tetragonal GeO4Zr (space group P-4m2)
functional: PBE
volume per atom: 11.0 Å³/atom
expt.: GeO4Zr (I41/a): volume 10.41 Å³/atom (diffraction)

Tl2CdSnTe4 (space group I-42m)
functional: HSE06@PBE
calculated minimum direct band gap: 1.024 eV

trigonal C2Ge5Sn (space group P3m1)
functional: MACE-MPA-0 (machine-learned potential)
remark: doubtful: it includes the strain energy of another functional's geometry
ΔEf: 1.02 eV per atom

rock-salt HfN (space group Fm-3m)
functional: r²SCAN
volume per atom: 11.5 Å³/atom
expt.: volume 11.53 Å³/atom (diffraction)

rhombohedral Al2GaLuO6 (space group R3)
functional: MACE-MPA-0 (machine-learned potential)
C44: 87.53 GPa
Poisson's ratio (Voigt–Reuss–Hill average): 0.294
longitudinal wave velocity of the polycrystalline aggregate: 6.944 km/s
aggregate shear-wave velocity VS: 3.751 km/s
Debye temperature ΘD from the average sound velocity: 575.8 K

rhombohedral CNTi2 (space group R-3m), (0001) in-plane biaxial strain of +2.25%, no out-of-plane cell relaxation
functional: PBEsol
density of states within about 0.2 eV of the Fermi energy: 0.322 states/eV per atom
average vF: 6.058 10⁵ m/s

cubic O3SrTi
functional: PBEsol
conduction-band effective mass: 0.54 mₑ
expt.: electron mass 1.8 mₑ (roughly, a density-of-states mass, at light doping, below 9 K, from the electronic specific heat, on Nb-doped single crystals)

Ir2Ni6GeSi7 (space group Pm), +1% biaxial strain in the (001) plane, other dimensions held
functional: r²SCAN
density of states within about 0.4 eV of the Fermi energy: 0.258 states/eV per atom
elastic strain energy: 3.415 meV per atom
mean in-plane normal stress in the tension-positive convention: 4.200 GPa

monoclinic Mo4S3Te5 (space group Pm)
functional: PBE+D3(BJ)
calculated bandgap: 0.00 eV

hexagonal AlInS3 (space group P6_3/mmc), -1% axial strain in the [11-20] direction
functional: PBEsol
lowest optical-branch frequency at the BZ center (negative for an imaginary mode): -38.24 cm^-1

monoclinic Mo2S3Se (space group Cm)
functional: r2SCAN+rVV10
calculated minimum direct band gap: 1.590 eV

trigonal C4GeSi4Sn (space group P3m1), (10-10) in-plane biaxial strain of +2%, no out-of-plane cell relaxation
functional: r²SCAN
mean distance to the closest neighbouring atom: 1.960 angstrom
shortest C–X distance (X in the first shell): 1.882 angstrom
largest C–ligand distance in the first coordination shell: 2.119 angstrom

orthorhombic O2Si (space group Pnma), 8 GPa
functional: PBE+D3(BJ)
enthalpy with the Ibam phase taken as zero: -310.8 meV per atom

trigonal Al2NP (space group P3m1), (10-10) biaxial strain, ε = +1.2%
functional: PET-MAD-S 1.6 (machine-learned potential)
remark: without LO-TO splitting
highest Γ-point phonon frequency: 651 cm^-1

cubic perovskite RbZnF3 (space group Pm-3m)
functional: PBEsol
volume per atom: 13.8 Å³/atom
expt.: RbZnF3 (P63/mmc): volume 14.50 Å³/atom (diffraction)

hexagonal Mg3Si2Y (space group P6/mmm), 1.5 GPa
functional: PBEsol
density of states within about 0.2 eV of the Fermi energy: 0.447 states/eV per atom